Calculations on a (100)-oriented surface of ordered Ge₀.₅Si₀.₅O₂ in Cmmm, #65 (6.1 Å thin film) with WC yield an EA of 4.92 eV.
In the lab, Na3OCl (Pm-3m) shows a = 4.492 Å (295 K, powder X-ray diffraction). With DFT (LDA), we obtain for Na3OCl in Pm-3m an a of 4.386 Å.
With DFT-PBEsol, we obtain for PdAu in R3̄m, #166 a density of states N(E) averaged over approximately EF ± 0.2 eV of 0.646 states/eV per atom and an average vF of 5.191 10⁵ m/s.
With MACE-MPA-0 (machine-learned potential), we obtain for SnC3Si20 in P3m1 a C44 of 33.14 GPa and a highest Γ-point phonon frequency of the simulation cell of 566.0 cm^-1.
With DFT-PBE, we obtain for a (101̄0)-oriented surface of MoCrC₂ in P3̄m1, #164 (4.9 Å thin film) (remark: doubtful) a workfunction of 4.51 eV.
With DFT (LDA), we obtain for the (010) surface of ZrMoIr2Si2 in Pmc21 (7.2 Å film) a density of states N(E) averaged over approximately EF ± 0.2 eV of 0.912 states/eV per atom.
With DFT-PBE, we obtain for the (100) surface of HfZrSi4 in Pmma (7.3 Å film) an average nearest-neighbor distance ⟨dNN⟩ of 2.525 Å, a film thickness measured between the outermost atomic centers of 5.754 Å and a shortest interatomic distance of 2.387 Å.
With r2SCAN+D3(BJ), we obtain for ordered In₀.₅Ga₀.₅S₀.₅Se₀.₅ in R3m, #160 an electron effective mass m* of 0.17 m₀.
With GFN1-xTB (tight binding), we obtain for a sheet of W3SeS5 (remark: doubtful: the cell and its end members may not have kept one structure) a ΔE_mix vs. isostructural 2D WS₂ and 2D WSe₂ of -2.390 meV atom⁻¹.
With DFT-PBEsol, we obtain for HfZr₃C₃N in Amm2, #38 (remark: doubtful: it includes the strain energy of another functional's geometry) a ΔHf of -1.24 eV/atom.
With DFT-PBE, we obtain for a neutral Te vacancy (next to 3 Ge) in a sheet of GeSb2Te4 (28-atom cell) a vertical height h between the lowest and highest atoms of 11.19 Å, an average nearest-neighbor outward relaxation at the defect site of 0.216 Å and a maximum host-atom displacement of 0.291 Å.
With DFT (LDA), we obtain for a Cᵢ⁰ center in copper (calculated in a cell of 27 atoms) a density of states N(E) averaged over approximately EF ± 0.4 eV of 0.311 states/eV per atom.
With PW91, we obtain for a (112̄0)-oriented surface of Li₄Ag₂InBi in R3m, #160 (11.6 Å thin film) a density of states N(E) averaged over approximately EF ± 0.2 eV of 0.290 states/eV per atom.
With DFT-PBEsol, we obtain for the (010) surface of Ge2ScSbTe5 in Cm (11.9 Å film) an E_vac − E_VBM of 4.75 eV.
With PET-OMat-S (machine-learned potential), we obtain for a Hg_Al center (site 1 of 4) in Al₄HfZrC₅ in Cm, #8 (1/12 substitution) a substitution energy of 5.32 eV.
With PBE+D3(BJ), we obtain for Si3GeC2O4 in C2 an average distance from Ge to its 4 nearest neighbors of 1.874 Å and an average distance from Si to its 4 nearest neighbors of 1.765 Å.
Calculations on Al₂CS in R3̄m, #166 with DFT-PBEsol yield a calculated electronic band gap of 0.00 eV.
Calculations on ordered PbSe₀.₇₅S₀.₂₅ in Pm3̄m, #221 with DFT-PBEsol yield a mass per unit volume of 8.204 g/cm3, an average nearest-neighbor distance ⟨dNN⟩ of 3.028 Å, an a of 6.057 Å, an average distance from S to its 6 nearest neighbors of 3.028 Å and an average distance from Se to its 6 nearest neighbors of 3.028 Å.
With DFT-PBE, we obtain for In3Ga5P6AsSb in Cm an average volume per atom of 24.3 Å³ per atom.
Calculations on the (11-20) surface of InGaP2 in P3m1 (8.1 Å film) with HSE06@PBE yield an EA of 3.50 eV.
Calculations on a freestanding sheet of cadmium(II) chloride in R3̄m, #166 (number of layers: 1) with PET-OMAD-S+D3(BJ) (machine-learned potential) yield a cleavage energy Ecl of 0.28 J/m^2.
Calculations on an As_Ga⁰ center in ordered Ga₀.₂₅Al₀.₇₅As₀.₇₅Sb₀.₂₅ in R3m, #160 (calculated in a cell of 32 atoms) with HSE06@PBE yield a calculated widest band gap in the vicinity of the Fermi level of 0.673 eV and a calculated electronic gap between occupied and empty levels of 0.673 eV.
With PET-OMAD-S (machine-learned potential), we obtain for a neutral H interstitial in Hg3SeTe2 in P3m1 (24-atom cell, from the pure elements) an E_f of 0.37 eV.
Calculations on NbTiGe₂ in Cmmm, #65 with DFT-PBE yield an average volume per atom of 16.6 Å³ per atom.
With DFT-PBE, we obtain for a Pd_Ir center in Co₃Ir in P6₃/mmc, #194 (1/6 substitution) a density of states N(E) averaged over approximately EF ± 0.4 eV of 1.233 states/eV per atom, a DOS spin polarization near EF of -16.52 %, a net μ_spin per cell of 31.22 Bohr magnetons and a largest single-site spin moment (m_max) of 1.635 Bohr magnetons.
Calculations on a (100) slab of TaW (approx. thickness 11 Å, Al instead of the outermost W) with DFT-PBEsol yield a workfunction of 3.61 eV.
With DFT-PBE, we obtain for H substituting for O (site 1 of 4) in HfZrNb2O8 in P-4m2 (6.25% H) (remark: doubtful: the average over energy may be far from the value at the Fermi level itself, and can even change the other way) a density of states N(E) averaged over approximately EF ± 0.4 eV of 0.510 states/eV per atom.
With HSE06@PBE, we obtain for ordered In₀.₅Al₀.₅As₀.₅Sb₀.₅ in Pmn2₁, #31 a calculated electronic band gap of 0.81 eV.
With DFT-PBEsol, we obtain for a Ga_Si center (site 2 of 3) in ordered Ge₀.₇Si₀.₃ in Cm, #8 (1/9 substitution) an a of 6.890 Å, a cell length b of 3.982 Å, a unit-cell parameter c of 16.28 Å, an average nearest-neighbor distance at the 4-coordinate dopant site of 2.444 Å and a relative change in volume per atom of 0.428 %.
Experiment gives GaSe (P-6m2) an ionisation energy of 5.4 eV (ultraviolet photoemission in ultrahigh vacuum). With HSE06@PBE, we obtain for a freestanding sheet of gallium(II) selenide in C2/m, #12 (layer count 3) an E_vac − E_VBM of 5.37 eV.
With DFT-PBEsol, we obtain for a Luᵢ⁰ center in cubic lutetium dihydride (calculated in a cell of 24 atoms) (remark: doubtful) a density of states N(E) averaged over approximately EF ± 0.4 eV of 0.309 states/eV per atom.
With DFT-PBE, we obtain for a (100)-oriented surface of wurtzite-derived zinc silicon nitride (7.9 Å thin film) an average nearest-neighbor distance ⟨dNN⟩ of 1.757 Å, a film thickness measured between the outermost atomic centers of 6.420 Å and a shortest interatomic distance of 1.651 Å.